Simulation summary

With PBE+D3(BJ), we obtain for Cl substituting for Se (next to 1 Nb and 2 W) in NbWS2Se2 [Pmm2] (12.5% Cl) (remark: doubtful) a D(E) averaged from about 0.4 eV below to about 0.4 eV above EF of 0.366 states/eV per atom.

With AM05, we obtain for ordered Ti0.5Zr0.5Si2 [#6] a D(E) averaged from about 0.4 eV below to about 0.4 eV above EF of 0.278 states/eV per atom.

With DFT (PBEsol), we obtain for substitutional Hg on the In site (Hg_In) in β-Sn-type InSb (6.25% Hg-doped, under -1% (001) epitaxial strain) a D(E) averaged from about 0.4 eV below to about 0.4 eV above EF of 0.426 states/eV per atom.

With r2SCAN meta-GGA, we obtain for an ultrathin sheet of MoReS4 a D(E) averaged from about 0.4 eV below to about 0.4 eV above EF of 0.394 states/eV per atom.

Calculations on Ag2Al5 [R-3m] with vdW-DF-cx yield a D(E) averaged from about 0.4 eV below to about 0.4 eV above EF of 0.323 states/eV per atom.

With DFT (PBE), we obtain for the (10-10) surface plane of hcp Zn [#194] (6.9 Å thick) a D(E) averaged from about 0.4 eV below to about 0.4 eV above EF of 0.290 states/eV per atom.

With r2SCAN meta-GGA, we obtain for alpha-Sn a D(E) averaged from about 0.4 eV below to about 0.4 eV above EF of 0.053 states/eV per atom, a modulus of rigidity (Hill average) of 25.04 GPa, an E_VRH of 62.87 GPa, a c11 of 66.58 GPa, a c12 of 31.03 GPa and a c44 of 31.49 GPa. Measurements on it find a C11 of 69 GPa (semiconducting form), a C12 of 29 GPa (diamond) and a C44 of 36.2 GPa (inelastic neutron scattering). Measurements on Sn (I41/amd) find a shear modulus of 18.4 GPa (cast) and a Young's modulus of 49.9 GPa (cast).

Calculations on a neutral Al antisite on the Rh site (Al_Rh) in B2 AlRh (32-atom host supercell) with r2SCAN meta-GGA (remark: doubtful) yield a D(E) averaged from about 0.4 eV below to about 0.4 eV above EF of 0.315 states/eV per atom.